Co1 Nb5 Ni5 Ti1 (space group Imm2) | PET-OMat-S (machine-learned potential) | highest Γ-point phonon frequency of the simulation cell 300.5 cm⁻¹
Be1 Cs4 P2 (space group R-3m), neutral cesium vacancy (V_Cs) (16-fold site), periodic cell with 28 atoms | LAK (remark: doubtful) | M_tot per cell 0.250 μ_B | maximum site-projected spin moment 0.022 μ_B
Sn2 Te5(010) (space group C2/m), 6.4 Å thick film | WC | electron work function 4.25 eV
Ag1 Zr4 (space group I4/mmm) | GGA-PBEsol | formation energy per atom -0.07 eV/atom
ZrNi2Si2 (space group P4/nmm) | HSE | theoretical electronic band gap 0.00 eV
Ag1 Al6 Ga4 Li6 Pd1 (space group P-62m) | HSE | formation energy per atom -0.34 eV/atom
Hf3ScGe4Sb4 (space group I4mm) | r²SCAN (remark: doubtful) | DOS within ~0.4 eV of EF 0.373 states/eV per atom
Be2 Hg1 Se4 Zn1(010) (space group Cm), 7.7 Å thick film | HSE | surface energy per unit area 0.19 J m-2
Pd2 Pt3 Zn4(11-20) (space group P-3m1), 8.5 Å thick film | r²SCAN | electron work function 4.88 eV
Al1 Ca1 Ge1 Pt2 (space group P4/nmm), neutral germanium on the aluminum site (Ge_Al), periodic cell with 30 atoms | HSE12s | DOS within ~0.4 eV of EF 0.442 states/eV per atom
Co2Pt3 (space group I4/mmm) | GGA-PBEsol | DOS within ~0.2 eV of EF 0.968 states/eV per atom | DOS spin polarization near EF -55.73 % | polycrystalline shear modulus in the Voigt-Reuss-Hill approximation 121.7 GPa | VRH Young's modulus 315.7 GPa | elastic stiffness constant C11 488.2 GPa | elastic stiffness constant C12 115.9 GPa
Al3 As4 Ca4 Ga1 O4 (space group Cm) | DFT-LDA (remark: doubtful: it includes the strain energy of another functional's geometry) | energy relative to the composition-weighted average of CaAlAsO and CaGaAsO in their P63mc forms 0.739 meV atom⁻¹
Ta2O5 (space group Pbam), neutral O vacancy (site 1 of 3), 28-atom cell, O-rich | SevenNet-l3i5 (machine-learned potential) | formation enthalpy 6.05 eV
4H-tin(IV) sulfide (space group P63mc), substitutional selenium impurity at the tin site (Se_Sn), 12.5% Se doping | r²SCAN+D3(BJ) | theoretical largest gap near EF 1.286 eV | theoretical energy separation between the highest filled and lowest empty states 1.286 eV; vs experimental value: undoped SnS2 (4-layer polytype, P63mc): band gap = 2.22 eV (optical absorption)
Mo4 Ti7 V1 Zr4 (space group I4/mmm), middle dopant pair | HSE (remark: doubtful: it includes the strain energy of another functional's geometry) | defect–defect interaction energy (negative if attractive) 0.028 eV
In3 Zr5 (space group P63/mcm), neutral indium on the zirconium site (In_Zr) (8-fold site), Zr-rich environment, 32 atoms per supercell | PET-OMAD-S (machine-learned potential) | formation enthalpy 1.27 eV